| formula | symmetry | system | functional | remark | result | lab value |
|---|---|---|---|---|---|---|
| Cd3Te2Cl2 | I213, No. 199 | - | DFT-PBEsol | - | elastic constant C44 8.17 GPa; Poisson's ratio (Hill average) 0.300; longitudinal speed of sound in a polycrystal 2.119 km/s; transverse speed of sound in a polycrystal 1.132 km/s; elastic Debye temperature 123.0 K | - |
| Na2SbInTe4 | P2/m, No. 10 | - | DFT-r2SCAN | without LO-TO splitting | highest zone-center phonon 171 cm⁻¹ | - |
| K2CdSiSe4 | I-42m, No. 121 | - | DFT-r2SCAN | - | volume 32.2 Å³ per atom | - |
| HfFeIrIn | F-43m | +2.4% biaxial strain in the (110) plane | DFT-PBEsol | without LO-TO splitting | highest zone-center phonon 216 cm⁻¹ | - |
| WRh5Al4 | P4/mmm, No. 123 | - | DFT-PBEsol | - | bulk modulus 234 GPa | - |
| trigonal BaSi2 | P-3m1 | at 6 GPa | DFT (LDA) | - | density of states within about 0.2 eV of the Fermi level 0.379 states/eV per atom; mean Fermi velocity 5.821 10⁵ m/s | - |
| ordered Cd0.5Mg0.5S0.5Te0.5 | Pmm2, No. 25 | (100)-plane biaxial strain: -1.5% | TM | - | energy relative to the unstrained cell 2.770 meV/atom; mean in-plane stress, positive in tension -0.982 GPa | - |
| Ag2AlBS4 | I-4, No. 82 | - | PET-OMat-S (machine-learned potential) | - | bulk modulus 75 GPa | - |
| BaRh2Ga | R-3m | - | PET-OMAD-S (machine-learned potential) | - | elastic constant C44 14.16 GPa; Poisson's ratio (Hill average) 0.282 | - |
| LaIrSb | P63/mmc, No. 194 | - | optB88-vdW | - | density of states within about 0.2 eV of the Fermi level 1.003 states/eV per atom | - |
| Ga2SnSiSe2 | R3m | - | rVV10 | - | bulk modulus 35 GPa | - |
| wurtzite SiGe | P63mc | - | GFN1-xTB (tight binding) | - | volume 23.2 Å³ per atom | - |
| ordered In0.4Ga0.6P0.8Sb0.2 | R3m, No. 160 | - | r2SCAN+D3(BJ)-ATM | - | volume 23.9 Å³ per atom | - |
| Zn2OS | I-42d | - | MACE-MPA-0 (machine-learned potential) | - | elastic constant C44 51.62 GPa; Poisson's ratio (Hill average) 0.329; longitudinal speed of sound in a polycrystal 5.260 km/s; transverse speed of sound in a polycrystal 2.657 km/s; elastic Debye temperature 353.5 K | - |
| MoGeO2 | C2/m, No. 12 | (010)-plane biaxial strain: -3% | DFT-PBEsol | - | lowest optical phonon at the zone centre (negative if imaginary) 61.45 cm⁻¹ | - |
| Sc2Co3Ga | R-3m, No. 166 | uniaxial [1-100] strain of -0.5% | DFT-r2SCAN | - | lattice constant a 4.988 Å; lattice constant c 11.52 Å; density 6.734 g/cm³; mean distance to the nearest neighbour 2.533 Å; shortest distance from Ga to its first shell of neighbours 2.401 Å; longest distance from Ga to its first shell of neighbours 2.401 Å | - |
| ReTiMo2Te8 | Pmm2, No. 25 | - | M06-SX | - | computed band gap 0.00 eV | - |
| MgYZr2C | P4/mmm, No. 123 | - | PET-OMAD-S (machine-learned potential) | - | formation energy -0.31 eV per atom | - |
| C16 Zr2Ni | I4/mcm | +1.5% uniaxial strain along [110] | PET-OMat-S (machine-learned potential) | - | volume 18.5 Å³ per atom | unstrained Zr2Ni (I4/mcm): volume = 18.32 Å³/atom (diffraction) |
| Na6OTe2 | P-3m1, No. 164 | - | DFT-PBEsol | - | electron effective mass 0.18 electron masses | - |
| cubic Mn2FeGa | - | (001)-plane biaxial strain: -3% | DFT-HSE06 | doubtful | energy relative to the unstrained cell 28.83 meV/atom; mean in-plane stress, positive in tension 5.844 GPa | - |
| Fr2MoAgI6 | Fm-3m | - | optPBE-vdW | - | formation energy -1.01 eV per atom | - |
| ordered Ga0.4Al0.6P | R3m, No. 160 | - | DFT-PBEsol | - | static dielectric constant 11.3 | - |
| BaMgBiF | P4/nmm, No. 129 | - | DFT-PBEsol | - | volume 26.0 Å³ per atom | - |